Computed values

When AlGaNAs [Cm] (Cm order with 56% unlike pairs) is calculated with r²SCAN, the volume is 16.3 Å³/atom.
In the lab, NbRu2Al (Fm-3m) shows a volume of 14.43 Å³/atom (diffraction). When NbRu2Al [Fm-3m] is calculated with MACE-MPA-0 (machine-learned potential), the volume is 14.9 Å³/atom.
We ran GGA-PBEsol on ordered In0.4Ga0.6N [R3m, no. 160] (remark: doubtful) and found that its formation energy is -0.27 eV/atom.
When AlBiO4 [P3_221, no. 154] (fixed AlSbO4 cell) is calculated with GGA-PBEsol (remark: doubtful), the calculated band gap is 1.15 eV.
When H2HgSiO4 [Pmc21] is calculated with HSE06@PBE, the calculated smallest direct gap is 2.319 eV.
When ordered Sc0.375Al0.625N [Cm, no. 8] (fixed Ga3Al5N8 cell) is calculated with GGA-PBEsol, the hole mass (harmonic mean over directions) is 3.323 m_e.
When ordered In0.4Ga0.4Al0.2N [R3m, no. 160] is calculated with DFT-LDA, the volume is 10.2 Å³/atom.
We ran SevenNet-l3i5 (machine-learned potential) on ordered Hg0.5Zn0.5Se [P3m1, no. 156] (under uniaxial strain of +2% in the [0001] direction, other dimensions fixed) (remark: without LO-TO splitting) and found that its highest zone-center phonon frequency is 175 cm-1.